DFT results

dicalcium nitride (space group R-3m) | revPBE+D3 | lattice constant a: 3.558 Å | lattice constant c: 18.641 Å [expt.: a = 3.638 Å (anti-CdCl2 type)]
Ba2HgS5 (space group Pnma) | LDA | calculated band gap: 1.6 eV
pyrite-type OsS2 (space group Pa-3) | B3LYP | volume: 15 Å³ per atom [expt.: volume = 14.79 Å³/atom (diffraction)]
hashemite (barium chromate), structure from r2SCAN relaxation | r2SCAN0 | calculated band gap: 5.4 eV [expt.: band gap = 2.6 eV]
perovskite KZnF3 (space group Pm-3m) | PBE0 | bulk modulus: 78 GPa [expt.: bulk modulus = 79.97 GPa (cubic perovskite, 295 K, adiabatic, from single-crystal elastic constants, ultrasonic pulse)]
Cr5Ge3 (space group I4/mcm), structure from r2SCAN relaxation | RPA | cohesive energy: 3.68 eV per atom
K3SmAs2S8 (space group C2/c) | rVV10 (remark: 4f levels left out) | calculated band gap: 1.3 eV [expt.: band gap = 2.2 eV (UV/vis/NIR spectroscopy)]
L12 Mn3Ir | revPBE+D3 | volume: 12 Å³ per atom
titanite-type CaSi2O5 | RPBE | calculated least direct gap: 4.87 eV
ZnTa2O6 (space group P42/mnm) | r2SCAN, corrected for spin-orbit coupling | calculated band gap: 3.4 eV [expt.: ZnTa2O6 (Pbcn): band gap = 4.36 eV]
NaAlGe (space group P4/nmm) | r2SCAN+D3 | volume: 21 Å³ per atom [expt.: volume = 21.46 Å³/atom (diffraction)]
CaSiN2 (space group Pbca) | OFR2 | calculated least direct gap: 3.68 eV [expt.: optical gap = 4.16 eV (orthorhombic, approximate value, diffuse reflection spectrum)]
calcite-type VBO3 (space group R-3c) | LDA | energy of formation: -2.6 eV per atom
KSb5S8 (space group Pc) | PBE | energy of formation: -0.4 eV per atom
orthorhombic LuFeO3 (space group Pnma) | rVV10 | spin moment of Fe: 3.48 μB [expt.: LuFeO3 (P63cm): ordered moment = 2.84 μB (for Fe, 6 K, neutron diffraction)]
zircon-type ytterbium orthovanadate | PBEsol (remark: without LO-TO splitting) | top optical phonon: 891 cm⁻¹ [expt.: highest zone-centre phonon = 898 cm⁻¹ (Raman)]
beta-iron(II) selenide (space group P4/nmm) | r2SCAN+D3 | spin moment of Fe: 3.05 μB
rubidium tetrachlorocuprate (space group Cmce) | MS2 | energy of formation: -1.5 eV per atom
Cr2GeC MAX phase (space group P63/mmc) | B3LYP | energy of formation: 0.1 eV per atom
CdCl2-type manganese chloride | MS2 | spin moment of Mn: 4.42 μB
Ni2VGa (space group Fm-3m) | vdW-DF3-opt2 | spin moment of Ni: 0.00 μB | spin moment of V: 0.00 μB
hexagonal InGaO3, structure from r2SCAN relaxation | LC-ωPBE | calculated least direct gap: 8.97 eV [expt.: InGaO3 (β-Ga2O3 type, C2/m): band gap = 3.3 eV (approximate)]
chalcopyrite copper gallium selenide | vdW-DF2 | bulk modulus: 46 GPa [expt.: bulk modulus = 71 GPa (chalcopyrite)]
iridium(IV) sulfide (space group Pnma), structure from r2SCAN relaxation | HSE06 | calculated least direct gap: 1.19 eV [expt.: optical gap = 0.9 eV (298 K)]
ZrSiS (space group P4/nmm) | PBE0 (remark: the same as without the splitting, since it is a metal in PBE0) | highest phonon at Γ with LO-TO splitting: 348 cm⁻¹
NbBr5 (space group P-1) | LAK | volume: 32 Å³ per atom [expt.: volume = 30.28 Å³/atom (215 K, diffraction)]
KPb2Cl5 (space group P21/c) | PBE0, Reuss's bound, as under hydrostatic pressure (remark: it relaxed far from the starting structure) | bulk modulus: 17 GPa
β-sodium ferrite | PBE+U | calculated least direct gap: 2.89 eV
wurtzite AlN (space group P63mc) | PBE | lattice constant a: 3.129 Å | lattice constant c: 5.017 Å [expt.: a = 3.112 Å (wurtzite, 300 K)]
tantalum trichloride (space group C2/m) | PBE | energy of formation: -1.2 eV per atom [expt.: TaCl3 (phase not stated): formation enthalpy = -540 kJ/mol (nonstoichiometric phase)]
Mn4Nb2O9 (space group P-3c1) | revPBE+D3 (remark: D3 may have made this false; in its own antiferromagnetic order) | net moment: 0.0 μB per atom
forsterite (Mg2SiO4) (space group Pnma) | HSE06+D3 | isotropic shear modulus: 88.0 GPa | isotropic Young's modulus: 218 GPa | isotropic Poisson's ratio: 0.239 | elastic constant C11: 216 GPa | elastic constant C12: 78.2 GPa | elastic constant C13: 75.4 GPa [expt.: shear modulus = 81 GPa (α (olivine), 300 K), Young's modulus = 201 GPa (orthorhombic, polycrystal, 293 K, isotropic average from single-crystal data), Poisson's ratio = 0.242 (296 K, quoted from Chung)]